Calculated properties

crystal  symmetry  system  functional  average volume per atom [Å3/atom]  lab value
RbOH·2H2O  P4mm  -  r²SCAN  9.8  -
Li6CuFe2O10  C2/m  -  r²SCAN+U  8.7  -
Zr2S3  P6_3/mmc  -  r²SCAN+rVV10  21.1  -
cesium aluminum molybdate (CsAlMo2O8)  P-3  -  r²SCAN  17.7  CsAlMo2O8 (P-3m1): volume = 17.87 Å³/atom (diffraction)
cadmium telluride (CdTe)  P-3m1  -  r²SCAN+rVV10  33.6  CdTe (F-43m): volume = 34.01 Å³/atom (diffraction)
PaTh2O6  Immm  -  r²SCAN  14.4  -
Cs2Sc2Sn3O10  C2/m  no spin  r²SCAN  15.0  -
LiNbAs2O8  C2/m  -  r²SCAN+rVV10  12.4  -
CdRh2Ge  I4/mmm  -  r²SCAN  15.0  -
RhNaGeO4  P-6  -  r²SCANh  10.0  -
Mn5Ni2O12  P-1  -  GGA-PBE  10.1  -
MnCa2N2  I4/mmm  -  r²SCAN+rVV10  15.8  -
Ta2Ti2K4O11  R-3m  -  r²SCAN  14.5  -
B7O9F3  C2  -  GGA-PBE  27.6  -
Ni2ZnO4  I4_1/amd  -  GGA-PBE  10.1  -
Hf3ZrN4  Pm-3m  -  GGA-PBE  11.8  -
In2NaKTe4  I422  -  r²SCAN+rVV10  32.4  -
Cm3O2Cl5  P21/m  -  r²SCAN+rVV10  20.3  -
LaICl2  Cmcm  -  r²SCAN  29.6  -
NaLiSi2  C2/c  -  r²SCAN  21.3  -
GaTeI  Pnnm  -  GGA-PBE  45.2  -
TiSb2  I4/mcm  -  r²SCAN+rVV10  21.4  volume = 21.51 Å³/atom (293 K, diffraction)
NaB2F7  Pnn2  -  GGA-PBE  18.4  -
AlPO4  P-421c  -  r²SCAN  20.3  AlPO4 (P3221): volume = 12.88 Å³/atom (298 K, diffraction)